First-principles data

As measured, unstrained AlSb (F-43m) has a volume of 28.86 Å³/atom (diffraction). At the PBEsol level, aluminum antimonide (under uniaxial strain of -3% in the [110] direction) shows a volume of 28.7 Å³/atom.
Experiment gives CaSi2 (P-3m1) a volume of 22.25 Å³/atom (diffraction). At the PBEsol level, 3R-calcium disilicide shows a volume of 21.9 Å³/atom.
At the r²SCAN level, Ta₂TiCN₂ [P-6m2] shows a volume of 10.7 Å³/atom.
According to LDA, Li2PdSb [F-43m] has a volume of 15.2 Å³/atom.
In experiments on Nb3Sn (Pm-3n), the volume is 18.64 Å³/atom (diffraction). According to PET-OMAD-S (machine-learned potential), A15 niobium stannide [Pm-3n] has a volume of 18.2 Å³/atom.
According to PBEsol, TiWC₂ [P-6m2] has a volume of 10.4 Å³/atom.
When unstrained ZnO (P63mc) is measured, the volume is 11.90 Å³/atom (293 K, diffraction). At the PET-MAD-S 1.6 (machine-learned potential) level, zinc(II) oxide ((0001) in-plane biaxial strain of +1%) shows a volume of 11.9 Å³/atom.
As measured, unstrained CdTe (F-43m) has a volume of 34.01 Å³/atom (diffraction). According to PBE+D4, cadmium telluride (under uniaxial strain of +0.8% in the [110] direction) has a volume of 34.7 Å³/atom.